Computed values

We ran r²SCANh on tetragonal ordered Ba<sub>2</sub>Zr<sub>0.5</sub>Ti<sub>0.5</sub>SnO<sub>6</sub> (space group I4/mmm, tetragonal) and found that its theoretical minimum direct band gap is 3.683 eV. When rhombohedral IrCo (space group R-3m, rhombohedral) (-2.4% isotropic strain within the (0001) plane) is calculated with GGA-PBE, the electronic density of states near the Fermi level (within about 0.4 eV) is 1.226 states/eV per atom and the largest local magnetic moment (spin contribution) is 1.418 μB. We ran PBE+U on monoclinic EuCa<sub>9</sub>Zn<sub>5</sub>As<sub>10</sub> (space group Cm, monoclinic) and found that its total magnetic moment per atom is 0.28 μB/atom. We ran LAK on CdMnO2 (space group R-3m) (+2.25% biaxial strain in the (0001) plane) (remark: not the ground state) and found that its total magnetic moment per atom is 1.25 μB/atom. We ran PET-OMAD-S (machine-learned potential) on rhombohedral ordered HgS<sub>0.5</sub>Se<sub>0.25</sub>Te<sub>0.25</sub> (space group R3m, rhombohedral) and found that its E<sub>form</sub> is -0.15 eV atom⁻¹. We ran MACE-MPA-0 (machine-learned potential) on tetragonal SrPbHfTiO<sub>6</sub> (space group I-4, tetragonal) (-1% isotropic strain within the (100) plane) and found that its mean atomic volume is 13.1 Å^3/atom. When trigonal Ni<sub>2</sub>OS (space group P3m1, trigonal) is calculated with GGA-PBE (remark: doubtful: it includes the strain energy of another functional's geometry), the E<sub>form</sub> is -0.40 eV atom⁻¹. When trigonal LuYO<sub>3</sub> (space group P3m1, trigonal) is calculated with optB88-vdW, the E<sub>form</sub> is -3.89 eV atom⁻¹. We ran optB86b-vdW on cubic KCu<sub>3</sub>VS<sub>4</sub> (space group P-43m, cubic) and found that its total magnetic moment per atom is 0.11 μB/atom. We ran PBE0 on B3 magnesium telluride and found that its theoretical bandgap energy is 3.75 eV. Measurements on it find a band gap of 3.6 eV. We ran GGA-PBEsol on MnP-type NiSi (space group Pnma) (at 8 GPa) and found that its lattice parameter along the a axis is 5.051 Å, its b-axis length is 3.312 Å, its unit-cell parameter c is 5.426 Å, its volumetric mass density is 6.349 g cm⁻³, its mean nearest-neighbour (NN) spacing is 2.244 Å and its shortest Ni nearest-neighbour distance is 2.244 Å. In the lab, NiSi (Pnma) at ambient pressure shows a density of 5.92 g/cm³. In the lab, NiSi (Pnma) shows a = 5.173, b = 3.338, c = 5.605 Å (diffraction, on the paper's own axes). When orthorhombic ordered Ge<sub>0.25</sub>Si<sub>0.75</sub> (space group Fmm2, orthorhombic) (-0.5% [001] uniaxial strain) is calculated with Tersoff (force field), the mean atomic volume is 21.9 Å^3/atom. We ran GGA-PBEsol on rhombohedral ordered Cs<sub>0.5</sub>Na<sub>0.5</sub>F (space group R-3m, rhombohedral) and found that its volumetric mass density is 4.273 g cm⁻³, its mean nearest-neighbour (NN) spacing is 2.573 Å, its lattice parameter along the a axis is 3.717 Å, its unit-cell parameter c is 18.89 Å and its average distance from the Cs site to its 6 nearest neighbors is 2.885 Å. When a nanosheet of GeSSe is calculated with HSE06, the theoretical minimum direct band gap is 1.376 eV. When FeCoB (space group Cm) is calculated with GGA-PBE, the average distance from the Co site to its 15 nearest neighbors is 2.474 Å. We ran GGA-PBEsol on cubic GeRuSi (space group F-43m, cubic) and found that its E<sub>form</sub> is -0.14 eV atom⁻¹.